DFT results

| Formula | Symmetry | System | experiment | Functional | Remark | Result |
|---|---|---|---|---|---|---|
| Rb2GeIBr3 | Cm | - | - | r²SCAN+rVV10 | without LO-TO splitting | maximum zone-center phonon frequency (no LO-TO splitting) 129 cm-1 |
| γ-TiH | No. 131 | - | - | r2SCAN meta-GGA | - | mean atomic volume 9.9 Å³/atom |
| Ti2TaRu | No. 225 | - | - | phonons alone in PBEsol, at 300 K | - | electron mean free path at 300 K 2.6 nm |
| TlInBr2 | Pmmn | - | - | optB86b-vdW | - | crystal density 6.08 g/cm3; energy relative to competing phases 8 meV atom⁻¹ |
| ScCl2F | Immm | - | - | r2SCAN meta-GGA | - | enthalpy of formation -3.04 eV/atom |
| LiTiON | Pbcm | no spin | - | r2SCAN meta-GGA | - | crystal density 3.27 g/cm3; E_coh per atom 5.69 eV/atom |
| LaInSb2 | No. 63 | - | - | r2SCAN meta-GGA | - | enthalpy of formation -0.83 eV/atom |
| La3CuSiSe7 | P63 | - | - | r²SCAN+rVV10 | - | magnetization M 0.00 Bohr magnetons per atom |
| CuPd3O3 | Pm-3m | - | - | r2SCAN meta-GGA | - | maximum local magnetic moment 0.48 Bohr magnetons; net magnetization 0.15 T; magnitude of the spin polarisation of the Fermi-level density of states 29 %; energy of the lowest non-ferromagnetic order relative to the ferromagnetic state 27.1 meV per magnetic atom |
| LiScAs2O7 | No. 5 | - | - | r2SCAN meta-GGA | - | slope of wavenumber versus pressure for the highest mode at the Brillouin zone centre 6.26 cm⁻¹ per GPa; mode Grüneisen parameter γi for the highest zone-centre optical mode 0.63; ∂ω/∂P (highest-energy Raman-active phonon) 6.26 cm⁻¹ per GPa; minimum Grüneisen parameter of zone-center modes above 50 cm⁻¹ -1.70; bulk modulus under hydrostatic pressure 94 GPa; frequency of the highest optical mode at q = 0 neglecting LO–TO splitting 935 cm-1 |
| Na3Au3Bi2 | P-3m1 | - | - | r2SCAN meta-GGA | - | crystal density 7.38 g/cm3; energy relative to competing phases 189 meV atom⁻¹; E_coh per atom 2.44 eV/atom; D(EF) 0.14 per eV per atom |
| β-SnF2 | P212121 | - | volume 18.11 Å³/atom (diffraction) | optB86b-vdW | - | mean atomic volume 17.3 Å³/atom |